Simulation summary

At the optB88-vdW level, AlBN2 in Cm (at 1.5 GPa) shows an average volume per atom of 9.0 Å3/atom.
At the LDA level, face-centered cubic Ir (-0.8% biaxial strain in the (111) plane) shows an average volume per atom of 13.7 Å3/atom. In experiments on unstrained Ir (Fm-3m), the volume is 14.15 Å³/atom (diffraction).
At the r2SCAN+D3(BJ)-ATM level, Li2Al2S3Se in C2 shows an average volume per atom of 20.3 Å3/atom.
At the r²SCAN level, FeB-type TiSi in Pnma (+0.8% biaxial strain in the (100) plane) shows an average volume per atom of 14.9 Å3/atom.
According to PET-OMat-S (machine-learned potential), tetragonal Cr3 Sb8 W1 in P422, No. 89 has an average volume per atom of 20.7 Å3/atom.
At the GGA-PBEsol level, Ni2AuGa in P4/mmm (+1.2% biaxial strain in the (001) plane) shows an average volume per atom of 12.9 Å3/atom.
At the HSE level, NaCuS in P4/nmm shows an average volume per atom of 17.0 Å3/atom.
According to PET-OMAD-S (machine-learned potential), delafossite AgAlO2 in R-3m (+2.4% biaxial strain in the (10-10) plane) has an average volume per atom of 11.4 Å3/atom. In experiments on unstrained AgAlO2 (P63/mmc), the volume is 11.09 Å³/atom (diffraction).